DFT results

- CuCo2F6 (space group C2/m): r2SCAN+U maximum on-site magnetic moment 2.61 Bohr magnetons, volume magnetization μ$_{0M}$ 0.57 T, E(lowest non-FM order) − E(FM) -24 meV per magnetic atom
- GdPtCu3Be (space group P-6m2): DFT (r2SCAN) mass density 10.16 g cm⁻³, ΔE vs. competing phases 127 meV/atom, energy of cohesion 4.54 eV atom⁻¹, density of states at the Fermi level 0.39 per eV per atom
- Cs2Co2O5 (space group C2/c), element: Co: PBEsol+U+V average linear-response Hubbard U 7.56 eV, mean extended Hubbard parameter V for metal–ligand pairs (linear response) 1.75 eV, PBEsol+U+V d-orbital weight at the VBM 10 %
- Pd$_3$Fe (space group P6$_3$/mmc): DFT (r2SCAN) heat of formation -0.15 eV atom⁻¹; vs measured: Pd3Fe (Pm-3m): formation enthalpy = -63.99 kJ/mol (high-temperature direct synthesis calorimetry)
- Ba$_2$B$_5$O$_9$Cl (space group Cc): DFT (r2SCAN) heat of formation -2.84 eV atom⁻¹
- FeCs$_3$Cl$_5$ (space group Cmcm): r2SCAN+rVV10 mass density 3.83 g cm⁻³, ΔE vs. competing phases 43 meV/atom, energy of cohesion 3.48 eV atom⁻¹
- c-ZrO$_2$: hybrid DFT (HSE06) computed E$_{gap}$ 5.02 eV; vs measured: band gap = 5.8 eV (cubic fluorite, indirect)
- HgPb$_2$Cl$_6$ (space group C2/m), no spin: DFT (r2SCAN) mass density 5.37 g cm⁻³, energy of cohesion 2.70 eV atom⁻¹
- Na2CuAs (space group Cmcm): DFT (r2SCAN) electronic dielectric permittivity ε$_{el}$ (r2SCAN meta-GGA) 9.31
- Ca4LaMg4In (space group P4/m): DFT (r2SCAN) V/N 30.7 Å3/atom
- VO$_5$P (space group P4/nmm): r2SCAN+rVV10 mass density 3.38 g cm⁻³, ΔE vs. competing phases 21 meV/atom, energy of cohesion 5.70 eV atom⁻¹
- GaAu$_2$ (space group Cmc2$_1$): DFT (r2SCAN) mass density 14.92 g cm⁻³, energy of cohesion 3.36 eV atom⁻¹, density of states at the Fermi level 0.16 per eV per atom
- Ru$_2$MnS$_6$ (space group Pnnm): DFT (r2SCAN) V/N 15.0 Å3/atom
- SOF$_2$ (space group P2$_1$): r2SCAN+rVV10 computed smallest valence-to-conduction band separation at the same k-point 5.86 eV
- Li$_6$O$_7$C$_2$ (space group Immm): DFT (r2SCAN) heat of formation -1.94 eV atom⁻¹
- Ac$_4$TlK$_3$Se$_8$ (space group C2/m): DD-r2SCANH with spin-orbit coupling computed E$_{gap}$ 3.53 eV
- SrI$_2$ (space group C2/m): DFT (LDA) net magnetization 0.00 Bohr magnetons per atom
- ZrTiAl4 (space group F-43m): DFT (r2SCAN) net magnetization 0.00 Bohr magnetons per atom
- Mo$_2$NaO$_4$ (space group C2/m): r2SCAN+rVV10 mass density 5.70 g cm⁻³, ΔE vs. competing phases -15 meV/atom, energy of cohesion 5.58 eV atom⁻¹
- TlK$_2$Cl$_3$ (space group Cmcm): r2SCAN+rVV10 mass density 3.57 g cm⁻³, ΔE vs. competing phases 13 meV/atom, energy of cohesion 3.27 eV atom⁻¹
- BePt$_2$Sc (space group Pnma): DFT (PBE) mass density 12.43 g cm⁻³, ΔE vs. competing phases -22 meV/atom, energy of cohesion 5.73 eV atom⁻¹, density of states at the Fermi level 0.51 per eV per atom
- Mn$_3$CuKS$_4$ (space group Cmme): DFT (r2SCAN) maximum on-site magnetic moment 3.92 Bohr magnetons, volume magnetization μ$_{0M}$ 0.00 T
- MoCoAs$_2$O$_6$ (space group I$\bar{4}$2d): r2SCAN+U mass density 4.39 g cm⁻³, ΔE vs. competing phases 56 meV/atom
- Ni$_2$MnVSb$_2$ (space group R3m): DFT (r2SCAN) net magnetization 1.00 Bohr magnetons per atom